[HSE06] Mg2Cd5STe6 (#160), (0001)-plane biaxial strain: +1.2%: lattice constant a = 4.610 Å, lattice constant c = 77.14 Å, density = 4.943 g/cm³, mean distance to the nearest neighbour = 2.760 Å, shortest distance from S to its first shell of neighbours = 2.435 Å, longest distance from S to its first shell of neighbours = 2.729 Å
[HSE06] Ti4WRu3 (#123): calculated band gap = 0.00 eV
[PBEsol] YIn3Cu4O8 (#166): elastic Debye temperature = 331.4 K
[PBEsol+DMFT] tetrataenite (NiFe), [100] axis strained uniaxially by +3%: largest lasting moment of a d shell in the paramagnet = 2.303 μB, largest instantaneous moment of a d shell = 2.620 μB
[r2SCAN] V2Co3 (#139), P = 16 GPa: lattice constant a = 2.481 Å, lattice constant c = 17.43 Å, density = 8.631 g/cm³, mean distance to the nearest neighbour = 2.415 Å, shortest distance from V to its first shell of neighbours = 2.453 Å, longest distance from V to its first shell of neighbours = 2.552 Å
[r2SCAN] SnSi5C6 (#115) (remark: doubtful): hole mass (harmonic mean over directions) = 0.562 m_e
[MACE-MPA-0 (machine-learned potential)] ScBiS2 (C2/c), -1.6% uniaxial strain along [010]: volume = 25.0 Å³/atom
[PBEsol] KLi2BiS4 (#121): hole mass (harmonic mean over directions) = 1.842 m_e, shear modulus (Hill average) = 12.97 GPa, Young's modulus (Hill average) = 33.34 GPa, elastic constant C11 = 52.20 GPa, elastic constant C12 = 25.87 GPa
[PBEsol] Al3NPAs (Imm2), -1% uniaxial strain along [010] (remark: without LO-TO splitting): highest zone-center phonon = 512 cm-1
[r2SCAN+D3(BJ)] PdNb2S4Te2 (#12): volume = 21.7 Å³/atom
[HISS] Mo2CoP (#38): calculated band gap = 0.00 eV
[PBEsol] Cd3AlB8 (#191): volume = 10.3 Å³/atom
[N12] CuSc2AsS2 (#119): elastic constant C13 = 60.31 GPa, elastic constant C33 = 77.52 GPa, elastic constant C44 = 11.42 GPa, Poisson's ratio (Hill average) = 0.421, longitudinal speed of sound in a polycrystal = 4.784 km/s, transverse speed of sound in a polycrystal = 1.764 km/s
[MS2] Au2GeSe3 (Cc): calculated band gap = 0.88 eV
[HISS] ilmenite LiNbO3: calculated smallest direct gap = 6.458 eV [experiment: LiNbO3 (R3c): smallest direct gap 3.8 eV (single crystal, optical absorption)]
[PET-OMat-S+D3(BJ) (machine-learned potential)] Cd6SeS5 (P-62m): formation energy = -0.56 eV/atom
[HSE06] Na3NbSe4 (#217): calculated band gap = 2.11 eV
[r2SCAN] Rb2AcYTe3S (#6): static dielectric constant = 13.1
[vdW-DF3-opt2] HfSn2S6 (#148): formation energy = -0.86 eV/atom
[r2SCAN] Ba5Te3SSe (#8), under +1.8% shear between [001] and [010]: lowest optical phonon at the zone centre (negative if imaginary) = 45.64 cm⁻¹
[r2SCAN] AlGa2PAs2 (I-4m2) (remark: without LO-TO splitting): highest zone-center phonon = 395 cm-1
[HSE06] AlBAs2 (#115), (001) plane strained biaxially by +1%, remaining dimensions unchanged: calculated band gap = 1.42 eV
[SCAN+rVV10] YAuO2 (R-3m): electron effective mass = 0.37 m_e
[LDA] GaAsO3 (#160): calculated smallest direct gap = 3.134 eV
[r2SCAN] alpha-Ga2O3 (#167), (10-10)-plane biaxial strain: -2.4% (remark: without LO-TO splitting): highest zone-center phonon = 738 cm-1 [experiment: Ga2O3 (corundum, R-3c): highest zone-centre phonon 686.7 cm⁻¹ (film, Raman scattering)]
[mBJ] Pb3Sn3Se2Te4 (C2/m): hole mass (harmonic mean over directions) = 0.099 m_e
[r2SCAN+D3(BJ)-ATM] Cs3KAu2P2 (Pm): calculated smallest direct gap = 1.060 eV
[PBEsol] ZnAlAsS (#160): volume = 21.1 Å³/atom
[r2SCAN+rVV10] Ge3STe5 (#156): lowest optical phonon at the zone centre (negative if imaginary) = -41.85 cm⁻¹
[HSE06] Cu2InScSe3S (#1), at the lattice parameters of Cu2InAlSe3S: calculated smallest direct gap = 2.170 eV
[LDA] fcc Au, (111)-plane biaxial strain: +1.5%: density of states within about 0.2 eV of the Fermi level = 0.282 states/eV per atom, mean Fermi velocity = 13.46 10⁵ m/s, Drude plasma energy (mean over directions) = 8.969 eV, Drude plasma energy (in the basal plane) = 8.939 eV, Drude plasma energy (along c) = 9.029 eV, resistivity times mean free path, ρλ (mean over directions) = 8.337 10⁻¹⁶ Ω m² [experiment: unstrained Au (Fm-3m): plasma energy 9.02 eV (Drude fit to measurements, epsilon infinity taken as 1), plasma energy 8.7 eV, plasma energy 9.1 eV (Drude plasma energy)]
[MACE-MPA-0 (machine-learned potential)] NbFeCoSi (F-43m): shear modulus (Hill average) = 73.41 GPa, Young's modulus (Hill average) = 202.9 GPa, elastic constant C11 = 346.4 GPa, elastic constant C12 = 256.6 GPa, elastic constant C44 = 102.0 GPa, Poisson's ratio (Hill average) = 0.382